{"formula": "3R-copper indium oxide", "xc": "AM05", "volume [Å³/atom]": 14, "expt.": "volume 13.60 Å³/atom (diffraction)"}
{"formula": "Ba3As2", "sg": "P-3m1", "xc": "MACE-MPA-0 (machine-learned potential)", "remark": "doubtful: it relaxed to a cell whose proportions differ from the given one's by over 8%", "enthalpy of formation [eV per atom]": -1.1}
{"formula": "C3FLaLiO9Y", "sg": "P3m1, trigonal", "xc": "r2SCAN meta-GGA", "remark": "doubtful: the cell and its end members may not have kept one structure", "ΔH_mix relative to LiLa2C3O9F (P-6m2) and LiY2C3O9F (P-6m2) [meV atom⁻¹]": 3.990}
{"formula": "GeMg2Se6Sn", "sg": "R3, rhombohedral", "xc": "DFT (PBEsol)", "N(E) within ~0.2 eV of EF [states/eV per atom]": 0.103}
{"formula": "Ga2InP2Sb", "sg": "Cm, monoclinic", "xc": "HSE06 hybrid DFT", "remark": "doubtful: it includes the strain energy of another functional's geometry", "enthalpy of formation [eV per atom]": -0.3}
{"formula": "Al2Se5", "sg": "C2/m, monoclinic", "case": "-1% uniaxial strain parallel to [010]", "xc": "SevenNet-0+D3(BJ) (machine-learned potential)", "volume [Å³/atom]": 25}
{"formula": "LuZnPO", "sg": "R-3m", "xc": "HSE12", "calculated VBM–CBM gap [eV]": 2.0}
{"formula": "Cl2GaI", "sg": "P-1, triclinic", "case": "under an applied pressure of 2 GPa", "xc": "HSE06+BSE", "lowest direct exciton binding energy [eV]": 1.321, "real part of the complex refractive index at 589 nm with excitonic effects": 2.105}
{"formula": "ilmenite-type magnesium metastannate", "sg": "R-3, rhombohedral", "xc": "HSE06 hybrid DFT", "remark": "without LO-TO splitting", "ω_max(Γ) [cm-1]": 651}
{"formula": "AgGa3Sr2", "sg": "Pmm2, orthorhombic", "xc": "SCAN", "remark": "doubtful: it includes the strain energy of another functional's geometry", "enthalpy of formation [eV per atom]": -0.5}
{"formula": "Ga4SnSb2Se", "sg": "I-42m", "xc": "mBJ", "calculated minimum direct energy gap [eV]": 0.616}
{"formula": "CaGaZr", "sg": "P4/nmm, tetragonal", "xc": "PET-MAD-S 1.6 (machine-learned potential)", "G_VRH [GPa]": 25.77, "E_VRH [GPa]": 66.36, "single-crystal elastic constant C11 [GPa]": 85.06, "single-crystal elastic constant C12 [GPa]": 26.05, "single-crystal elastic constant C13 [GPa]": 42.19, "single-crystal elastic constant C33 [GPa]": 78.69}
{"formula": "Ba2IrO4", "sg": "I4/mmm, tetragonal", "case": "-1.5% uniaxial strain parallel to [110]", "xc": "MACE-MPA-0 (machine-learned potential)", "lowest Γ-point phonon frequency excluding acoustic modes (imaginary reported as negative) [cm-1]": 78.35}
{"formula": "Be3HgTe4", "sg": "P-43m, cubic", "xc": "SCAN0", "volume [Å³/atom]": 25}
{"formula": "CoI6Sn2", "sg": "C2/m, monoclinic", "xc": "DFT (PBEsol)", "largest single-site spin moment (m_max) [μ_B]": 2.224}
{"formula": "Co2Ge2Ni", "sg": "R3m, rhombohedral", "case": "+1.6% uniaxial strain parallel to [11-20]", "xc": "DFT (PBEsol)", "volume [Å³/atom]": 12}